Simulation summary

With DFT-r2SCAN, we obtain for Ni2SiO4 [Fd-3m] a max. atomic spin moment m_s of 1.683 μB. Experimentally, Ni2SiO4 (Pnma) has an ordered moment of 2.03 μB (for Ni, 2 K, neutron powder diffraction).

Calculations on the (111) facet of fluorite neptunium dioxide (film 12.3 angstroms in thickness) with DFT-HSE06 yield a magnetic moment of 1.00 μB per atom.

Calculations on CoPd8 [I4/mmm] with EAM (force field) yield an arithmetic mean of the Voigt and Reuss shear moduli of 55.83 GPa, an E_Hill of 153.3 GPa, a second-order elastic constant C11 of 291.2 GPa, a second-order elastic constant C12 of 132.3 GPa, a second-order elastic constant C13 of 179.5 GPa and a second-order elastic constant C33 of 243.9 GPa.

Calculations on a 2D sheet of monoclinic TiHf3S4Se4 [#8] (1 ML) with r2SCAN+rVV10 yield an average electron effective mass of 0.50 m0.

With HISS, we obtain for cubic TlLi [#221] a density of states within about 0.2 eV of the Fermi energy of 0.292 states/eV per atom and an avg. Fermi velocity v_F of 15.03 10⁵ m/s.

Calculations on the (110) facet of cubic OsAcRb2O6 [#225] (film 12.3 angstroms in thickness) with DFT-PBEsol yield a density of states within about 0.2 eV of the Fermi energy of 0.521 states/eV per atom.

With TM, we obtain for C on the N site in tetragonal Zn2AcPN4 [#121] (1 of 16 replaced) a net spin magnetisation per cell of 1 μB and a max. atomic spin moment m_s of 0.309 μB.

Calculations on monoclinic Zn2Sr4Sb3P [#8] with DFT-HSE06 yield a volume per atom of 30.4 Å³ per atom.

Calculations on Cd on the Ge site in tetragonal GaMnGe [#129] (1 of 8 replaced) with DFT-PBEsol yield a cell parameter a of 3.877 angstrom, a cell length c of 5.857 angstrom, a doped-site bond distance d_avg, averaged over the 9 nearest neighbours of 2.678 angstrom and a ΔV/V (per-atom volumes) of 1.824 %.

Calculations on trigonal InWO4 [#164] with DFT (LDA) (remark: doubtful: it includes the strain energy of another functional's geometry) yield an E_f of -2.08 eV atom⁻¹.

With DFT-PBEsol, we obtain for orthorhombic NbTi3Ge8 [#21] a density of states within about 0.4 eV of the Fermi energy of 0.323 states/eV per atom.

Calculations on the (001) surface of TiV3 [Cmcm] (10.5 Å film) with DFT-HSE06 (remark: doubtful: it includes the strain energy of another functional's geometry) yield a surface energy σ of 2.30 J/m².

Calculations on monoclinic PbLi2GeS2Se2 [#3] with DFT-HSE06 yield a calculated electronic band gap of 2.63 eV.

With HSE12s, we obtain for the (10-10) surface of Hf3Ti2In3 [P63/mcm] (14.2 Å film) a density of states within about 0.2 eV of the Fermi energy of 0.952 states/eV per atom.

Calculations on a neutral Ti-on-Mo antisite in tetragonal AuMoTi2 [#123] (32-atom cell, chemical potentials of the pure elements) with DFT-PBEsol yield a formation energy E_f of 0.40 eV.

Calculations on the (010) facet of monoclinic CaH2PbO2Br2 [#8] (film 9.7 angstroms in thickness) with HSEsol yield an ionisation energy of 6.38 eV.

With r2SCAN+SOC, we obtain for Pd8In2Bi [Cmmm] a density of states within about 0.4 eV of the Fermi energy of 0.405 states/eV per atom.

Calculations on Rh4CoNi5 [C2/m] with DFT-PBEsol yield a magnetic moment of 0.57 μB per atom.

With DFT-r2SCAN, we obtain for Si on the Cu site (site 1 of 2) in kesterite CZTSe (1 of 8 replaced) a substitutional energy of 2.61 eV.

Calculations on Sn on the Tl site in cubic TlNaRb2F6 [#225] (1 of 4 replaced) with optB88-vdW (remark: doubtful: it includes the strain energy of another functional's geometry) yield a substitutional energy of -1.83 eV.

Calculations on Zn on the vanadium site in orthorhombic VMgO3 [#63] (x_Zn = 25%) with LDA+U yield a net spin magnetisation per cell of 1 μB and a max. atomic spin moment m_s of 0.997 μB.

With DFT-PBEsol, we obtain for a (001)-cut slab of Al2AuZr (with a thickness of about 13 Å, orientation given in the ordered crystal's own axes) a workfunction of 4.25 eV.

With DFT-HSE06, we obtain for a neutral Sb-site vacancy in a sheet of MgSb2F8 (33-atom supercell) (remark: doubtful) an EA of 7.74 eV.

Calculations on a neutral Se vacancy (site 3 of 7) in a sheet of Hf2Ti2Se7Te (36-atom cell) with DFT-PBEsol (remark: doubtful) yield a workfunction of 5.03 eV.